Simulation summary

Compound & Symmetry & Theory & Remark & Result & lab value \\
\hline
orthorhombic calcium rhodium silicide (Ca$_{2}$Rh$_{5}$Si$_{4}$) & Fmmm, orthorhombic & r2SCAN & - & interband ε2 (0.5 eV) 46; interband ε2 (0.75 eV) 27; interband ε2 (1 eV) 22; interband ε2 (1.25 eV) 19; interband ε2 (1.5 eV) 16; interband ε2 (2 eV) 12 & - \\
monoclinic Ni(OH)$_{2}$ & Cm, monoclinic & HSE06 & - & sizes of the largest moments within atomic spheres (Ni) 1.71 μB & Ni(OH)2 (beta, brucite type, P-3m1): ordered moment = 2 μB (powder, for Ni, neutron diffraction) \\
Ga3PTe3 & Cm & HSE06 & - & calculated band gap 0.44 eV & - \\
tetragonal platinum aluminum silicide (Pt$_{4}$AlSi) & P4/mmm, tetragonal & r2SCAN & metallic, and in good metals electrons carry most of the heat & bulk over shear modulus 2.76; longitudinal sound speed 4.61 km/s; transverse sound speed 2.28 km/s; mean sound speed 2.56 km/s; Debye temperature 304 K; minimum lattice thermal conductivity 0.81 W/(m K) & - \\